When InTa3O9 [P-1] is calculated with r2SCAN, the formation energy is -2.9 eV/atom. We ran r²SCAN+rVV10 on KInS2 [I-42d] and found that its formation energy is -1.1 eV/atom. When ThFe4P2 [P4_2/mnm] is calculated with r2SCAN, the formation energy is -0.6 eV/atom. Experiment gives BeAl2O4 (Pnma) a formation enthalpy of -2301 kJ/mol, or -3.407 eV/atom (298 K, Kubaschewski's thermochemical tables). When chrysoberyl (BeAl2O4) is calculated with HSE06, the formation energy is -3.1 eV/atom. We ran r²SCAN+rVV10 on Li2SnSiSe4 [I-42m] and found that its formation energy is -0.8 eV/atom. We ran r2SCAN on Mn3Co3B2C [P-62m] and found that its formation energy is -0.2 eV/atom. When Rb2KAu7 [P3m1] is calculated with r2SCAN, the formation energy is -0.3 eV/atom. When AcCl3 [P63/m] is calculated with r²SCAN+rVV10, the formation energy is -3.0 eV/atom. We ran r2SCAN on Y3Pt2HgPb3 [I-4m2] (non-spin-polarized) and found that its formation energy is -0.9 eV/atom. When Ag2AuIn5Bi [Ima2] is calculated with r2SCAN, the formation energy is -0.1 eV/atom. When Mn3AsN [P-4m2] is calculated with r2SCAN, the formation energy is -0.4 eV/atom. When Ni2V5S10 [C2/m] is calculated with r2SCAN, the formation energy is -1.0 eV/atom. We ran PBE on Mn3Cu3GeAs2 [P-62m] and found that its formation energy is 0.0 eV/atom. We ran PBE on RbVF6 [R-3m] and found that its formation energy is -2.9 eV/atom. When LiYSi [P-62m] is calculated with r2SCAN, the formation energy is -0.7 eV/atom. When LaMn2CAs [Cmcm] is calculated with r2SCAN, the formation energy is -0.6 eV/atom.